Task: estimate the r²SCAN result for Na2CO3 [C2/m] (+1.5% biaxial strain in the (001) plane).
Answer: strain energy per atom 1.954 meV atom⁻¹ and mean in-plane stress σ$_{∥}$ (positive = tensile) 1.815 GPa

Q: What does r²SCAN give for the vanadium copper germanide VCu$_{2}$Ge [P4/mmm, No. 123]?
A: The formation energy from the elements is -0.1 eV atom⁻¹.

Q: What does GGA-PBEsol give for rubidium chloride [Pm$\bar{3}$m, No. 221] (uniaxial strain ∥ [110]: +2.4%)?
A: The frequency of the lowest Γ-point optical mode (negative values denote imaginary frequencies) is 85.21 cm⁻¹ and the average electronic part of the relative permittivity is 2.735.
In the lab, unstrained RbCl (Fm-3m) shows an electronic permittivity of 2.19.

Task: estimate the GGA-PBE result for Hf$_{4}$S$_{5}$Se$_{2}$Te [Cm, No. 8] (remark: doubtful: it includes the strain energy of another functional's geometry).
Answer: formation energy from the elements -1.4 eV atom⁻¹

Q: What does r²SCAN give for the tantalum niobium silicide TaNbSi$_{2}$ [R$\bar{3}$m, No. 166]?
A: The DOS within ~0.2 eV of E$_{F}$ is 0.574 states/eV per atom and the average Fermi velocity is 5.261 10⁵ m/s.

Task: estimate the rev-vdW-DF2 result for BiSbTe3 [P3m1] (at 0.5 GPa) (remark: doubtful: the gap is so narrow that the bands may be crossed or inverted).
Answer: computed direct band gap 0.079 eV

Q: What does GGA-PBEsol give for niobium(V) oxide [Pmmn, No. 59] (biaxial ε$_{∥}$ = -2%, (010) plane)?
A: The distance from oxygen to the furthest atom in its first coordination sphere is 2.229 Å and the ε$_{⊥}$ (normal to the (010) plane) is 1.767 %.

Q: What does optB86b-vdW give for S$_{3}$Sb$_{4}$Te$_{3}$ [C2/m, No. 12]?
A: The cell volume per atom is 29 Å³/atom.

Task: estimate the GGA-PBEsol result for orthorhombic iron(II) disulfide (+1.6% strain along the [001] axis, no transverse cell relaxation).
Answer: computed direct band gap 1.125 eV

Q: What does GGA-PBE give for the copper bismuth sulfide Cu$_{3}$BiS$_{3}$ [P2$_{1}$2$_{1}$2$_{1}$, No. 19] (biaxial ε$_{∥}$ = -2.4%, (100) plane)?
A: The effective mass of electrons is 0.50 m_0.

Q: What does LDA give for WVS4 [P-6m2] (remark: doubtful: it includes the strain energy of another functional's geometry)?
A: The formation energy from the elements is -1.2 eV atom⁻¹.

Task: estimate the GGA-PBEsol result for BTO [P6$_{3}$/mmc, No. 194] (same cell size and shape as BaMnO$_{3}$).
Answer: average nearest-neighbor distance 2.120 Å and ⟨d⟩ from the Ti site to its 6 NNs 1.942 Å

Task: estimate the GGA-PBEsol result for sodium hexafluoroarsenate [Fm$\bar{3}$m, No. 225].
Answer: VRH Poisson's ratio 0.323, polycrystalline longitudinal elastic wave velocity v$_{l}$ 3.521 km s⁻¹, shear sound speed (polycrystalline) 1.800 km s⁻¹ and Debye characteristic temperature from elastic data 233.6 K

Q: What does r2SCAN+rVV10 give for the vanadium molybdenum sulfide V$_{2}$MoS$_{6}$ [P4$_{2}$/mnm, No. 136] (at a pressure of 10 GPa)?
A: The DOS within ~0.4 eV of E$_{F}$ is 0.626 states/eV per atom.

Task: estimate the PET-OMAD-S (machine-learned potential) result for Ga4NPAs2 [I-4] (+2% biaxial strain in the (001) plane).
Answer: cell volume per atom 19 Å³/atom

Task: estimate the MACE-MPA-0 (machine-learned potential) result for Sr2TiSnO6 [Pmm2].
Answer: cell volume per atom 13 Å³/atom

Task: estimate the GGA-PBEsol result for a 2D form of SbScSeTe$_{2}$ (in-plane strain: +2%, biaxial).
Answer: hole conductivity effective mass (directional harmonic mean) 0.209 m_0, strain energy per atom 5.884 meV atom⁻¹ and average in-plane stress σ$_{2D}$ (+ tensile, − compressive) 1.563 N/m

Q: What does r2SCANh+D4 give for AsGa$_{3}$P$_{2}$ [Imm2, No. 44]?
A: The computed E$_{g}$ is 2.2 eV.

Q: What does GGA-PBEsol give for B2 RuTi?
A: The DOS within ~0.2 eV of E$_{F}$ is 0.257 states/eV per atom, the average Fermi velocity is 7.338 10⁵ m/s, the direction-averaged ω$_{p}$ is 5.007 eV and the direction-averaged ρλ is 14.28 10⁻¹⁶ Ω m².

Q: What does LAK give for HfSiGe2 [P-4m2]?
A: The formation energy from the elements is 0.4 eV atom⁻¹.

Q: What does PET-OMat-S (machine-learned potential) give for Ni2Au2CdGe [P-6m2]?
A: The formation energy from the elements is 0.0 eV atom⁻¹.

Task: estimate the PET-OMat-S (machine-learned potential) result for the Hf-Au compound Hf$_{2}$Au [I4/mmm, No. 139] (biaxial ε$_{∥}$ = +4.5%, (001) plane).
Answer: cell volume per atom 21 Å³/atom
Measurements on unstrained Hf2Au (I4/mmm) find a volume of 20.19 Å³/atom (diffraction).

Q: What does rVV10 give for GaAlNSb [P3m1]?
A: The formation energy from the elements is -0.1 eV atom⁻¹.

Task: estimate the GGA-PBE result for Ge$_{4}$Pb$_{3}$Si [P3m1, No. 156].
Answer: DOS within ~0.2 eV of E$_{F}$ 0.122 states/eV per atom